cubic perovskite LaAlO3 ([110] axis strained uniaxially by -3%) was studied in WC (remark: doubtful), where its harmonic mean of the directional hole effective masses equals 0.922 m_0.

Pt4GeSi3 in R3m was studied in DFT (PBEsol), where its average DOS within approximately ±0.2 eV of the Fermi level equals 0.213 states/eV per atom.

beta-CuSe ([001] axis strained uniaxially by +2.25%) was studied in DFT (PBE), where its volume equals 20.6 Å³/atom. Experimentally, unstrained CuSe (P63/mmc) has a volume of 19.31 Å³/atom (diffraction).

W2SSe3 in P3m1 was studied in DFT-LDA, where its calculated smallest valence-to-conduction band gap at the same k-point equals 1.231 eV.

PbO in P4/nmm (same cell size and shape as SnO) was studied in DFT-LDA, where its lowest zone-center optical phonon frequency (negative if imaginary) equals 96.83 cm^-1.

CuAg2TeS3Br in Cm was studied in DFT (PBE), where its lowest zone-center optical phonon frequency (negative if imaginary) equals 31.85 cm^-1.

Mg2ZnO3 in P-3m1 (+1% biaxial strain in the (0001) plane) was studied in DFT (PBEsol), where its out-of-plane strain normal to (0001) equals -0.793 %.

A two-dimensional crystal of TiSn2S4Se2 was studied in DFT (PBE) (remark: doubtful: the gap is so narrow that the bands may be inverted), where its me* equals 0.84 m_0.

Within DFT (PBEsol), Ti2Ni2AlSb in R3m ((0001)-plane biaxial strain: +1.6%) is found to have a cell parameter a of 4.131 Å, a length of lattice vector c of 19.84 Å, a crystallographic density Dx of 6.148 g/cm³, a mean nearest-neighbour (NN) spacing of 2.438 Å, a shortest Ti–neighbor distance in the first coordination shell of 2.343 Å and a maximum distance from Ti to its first-shell neighbors of 2.965 Å.

A sheet of TaS2 (+1% biaxial strain in its plane) was studied in SevenNet-0 (machine-learned potential) (remark: without LO-TO splitting), where its top zone-centre optical mode equals 343 cm^-1.

Cr4ZnSiC2 in P-6m2 ((0001)-plane biaxial strain: +0.8%) was studied in DFT (PBEsol), where its volume equals 10.6 Å³/atom.

CaCl2 in R-3m (same cell size and shape as CdCl2) was studied in HSE06@PBE, where its calculated E_gap equals 6.67 eV. When unstrained CaCl2 (Pnnm) is measured, the band gap is 10.5 eV (single crystal, XPS and quantum yield).

PbZrO3 in Pm-3m (same cell size and shape as PbTiO3) was studied in LAK, where its lowest zone-center optical phonon frequency (negative if imaginary) equals -187.8 cm^-1.

Mn in I4/mmm was studied in DFT (PBE), where its crystallographic density Dx equals 7.922 g/cm³, its mean nearest-neighbour (NN) spacing equals 2.514 Å, its cell parameter a equals 2.581 Å, its length of lattice vector c equals 3.456 Å and its ⟨d⟩ from the Mn site to its 12 NNs equals 2.536 Å. Measurements on Mn (body-centered tetragonal, I4/mmm) find a = 3.023, c = 2.92 Å (film, pseudomorphic on V(001), up to 15 A thick). Measurements on Mn (body-centred cubic) find a density of 7.43 g/cm³.

Within DFT (PBE), antifluorite Ir2P is found to have a lowest zone-center optical phonon frequency (negative if imaginary) of 175.8 cm^-1.

Within DFT (PBE), PbGa2O4 in Cc (+1.5% biaxial strain in the (001) plane, other dimensions held) is found to have a mean nearest-neighbour (NN) spacing of 1.933 Å, a shortest Pb–neighbor distance in the first coordination shell of 2.303 Å and a maximum distance from Pb to its first-shell neighbors of 2.444 Å.